Simulation summary

crystal	space group	system	functional	remark	result	experiment
AlBN<sub>2</sub>	R3m	+2% biaxial strain in the (0001) plane, other dimensions held	TPSS	-	directionally averaged hole effective mass (harmonic mean) 0.616 m_e; strain-induced change in total energy 11.41 meV/atom; average in-plane normal stress (+ tensile, − compressive) 10.87 GPa	-
Zn<sub>2</sub>SnGeO<sub>6</sub>	R3	-	SevenNet-0 (machine-learned potential)	-	bulk modulus B<sub>0</sub> 146 GPa	-
Hf3ZrN4	Pm-3m	-	revPBE	-	bulk modulus B<sub>0</sub> 257 GPa	-
Na<sub>2</sub>CaOF<sub>2</sub>	P4/mmm	+1% biaxial strain in the (001) plane	HSE06@PBE	-	computed band gap E<sub>g</sub> 3.76 eV	-
AgTaO<sub>3</sub> (silver tantalate)	R-3c	+1.5% uniaxial strain along [0001]	PET-MAD-S 1.6 (machine-learned potential)	-	volume 12.1 Å³/atom	unstrained AgTaO3 (R3c): volume = 12.10 Å³/atom (diffraction)
AsMn<sub>2</sub>SbO<sub>6</sub>	R3m	-	DFT (PBE)	-	theoretical density 5.066 g/cm^3; average nearest-neighbor distance 1.926 Å; a-axis length 5.592 Å; unit-cell parameter c 14.62 Å; mean As-site bond distance (CN = 6) 2.414 Å	-
ZrSiO<sub>4</sub> (zirconium silicate)	Cmmm	-	DFT (PBE)	-	volume 10.5 Å³/atom	ZrSiO4 (I41/amd): volume = 10.91 Å³/atom (diffraction)
TiSi (titanium monosilicide)	Cmmm	+1.6% uniaxial strain along [001]	DFT (PBEsol)	-	frequency of the lowest Γ-point optical mode (negative values denote imaginary frequencies) 139.5 1/cm	-
WMo	P2/m	+3% biaxial strain in the (001) plane, other dimensions held	DFT-LDA	-	DOS within ~0.2 eV of E<sub>F</sub> 0.557 states/eV per atom	-
InP (indium phosphide)	P6<sub>3</sub>/mmc	-	DFT-LDA	-	volume 20.6 Å³/atom	InP (F-43m): volume = 25.03 Å³/atom (diffraction)
Ta<sub>3</sub>VS<sub>10</sub>	Amm2	-	WC	doubtful	directionally averaged hole effective mass (harmonic mean) 0.749 m_e	-
RuPtNi<sub>2</sub>Ge<sub>4</sub>	Pm	+2.4% biaxial strain in the (001) plane, other dimensions held	DFT (PBEsol)	-	DOS within ~0.2 eV of E<sub>F</sub> 0.326 states/eV per atom; strain-induced change in total energy 19.09 meV/atom; average in-plane normal stress (+ tensile, − compressive) 8.307 GPa	-